Ba3 O9 Sc4 [R-3, rhombohedral], +4.5% biaxial strain in the (11-20) plane; r²SCAN; volume 15 Å³ per atom
Ag1 C4 N3 [Ima2, orthorhombic]; PET-OMat-S+D3(BJ) (machine-learned potential); volume 15 Å³ per atom
TiO [P-62m], +3% biaxial strain in the (0001) plane; HSE12; volume 10 Å³ per atom; vs experiment: unstrained TiO (Fm-3m): volume 9.11 Å³/atom (diffraction)
beta-Si3N4 [P6_3/m, hexagonal]; HSE; volume 10 Å³ per atom; vs experiment: volume 10.42 Å³/atom (diffraction)
Al4 Ca1 [I4/mmm, tetragonal]; PET-MAD-S 1.6 (machine-learned potential); volume 21 Å³ per atom
Br3 Si1 [R-3, rhombohedral], at 3 GPa; HSE06+D3; volume 28 Å³ per atom; vs experiment: Br3 Si1 (C2/m) at ambient pressure: volume 33.76 Å³/atom (173 K, diffraction)
Ni1 Ta1 [P4/mmm, tetragonal]; GGA-PBEsol; volume 14 Å³ per atom
cubic Cs2HfBr6; MS-PBEl; volume 42 Å³ per atom
Al2 S4 Sr1 [I422, tetragonal], -0.8% biaxial strain in the (110) plane; GGA-PBEsol; volume 23 Å³ per atom
As2 O2 Pt1 [R-3m, rhombohedral], at 3 GPa; DFT-LDA; volume 15 Å³ per atom
Li4 S1 Se3 [P3m1, trigonal]; HSE; volume 19 Å³ per atom
Al1 P1 S1 Zn1 [R3m, rhombohedral]; GGA-PBEsol; volume 20 Å³ per atom
Al2 Co2 Ru1 [C2/m, monoclinic]; GGA-PBEsol; volume 12 Å³ per atom
In4PSb3 [R3m]; DFT-LDA; volume 31 Å³ per atom
Au1 Ga1 Ta2 [Cmm2, orthorhombic]; optB88-vdW; volume 17 Å³ per atom
Hf4AuZn [Cmmm]; GAM; volume 21 Å³ per atom
Al1 Mg3 Rh4 [P4/mmm, tetragonal]; r²SCAN; volume 14 Å³ per atom
As1 K2 Mg2 P1 [P4mm, tetragonal]; GGA-PBEsol; volume 25 Å³ per atom
Au6SnSb [Fm-3m]; mBEEF; volume 19 Å³ per atom
N3 Nb1 V5 [Cm, monoclinic]; GGA-PBEsol; volume 11 Å³ per atom
Cd1 I4 Li2 [P-42m, tetragonal]; PET-OMat-S (machine-learned potential); volume 39 Å³ per atom
VCrB2 [Amm2], at 2.5 GPa; DFT-LDA; volume 8 Å³ per atom
W5Mo3 [P4/mmm]; r2SCAN+SOC; volume 16 Å³ per atom
In2 Pd1 [R-3m, rhombohedral]; HSE; volume 21 Å³ per atom
Li2MgGeSe2S2 [C2]; r²SCAN; volume 23 Å³ per atom
H4 Pt1 Sr2 [I4/mmm, tetragonal]; r²SCAN; volume 15 Å³ per atom
Ir1 Rh3 [P4/mmm, tetragonal]; PET-OMat-S (machine-learned potential); volume 14 Å³ per atom
Ba1 Co2 Ge2 [I4/mmm, tetragonal]; HSEsol; volume 19 Å³ per atom
Fe5 Ni1 [P2/m, monoclinic]; HISS; volume 13 Å³ per atom
O9 Se4 [R-3, rhombohedral], -3% biaxial strain in the (0001) plane; vdW-DF3-opt1; volume 12 Å³ per atom
LN-type ZnSnO3, +1.5% uniaxial strain along [0001]; rigid-ion Morse (force field); volume 11 Å³ per atom
Nb1 S8 Ta2 V1 [Pmm2, orthorhombic]; rVV10; volume 20 Å³ per atom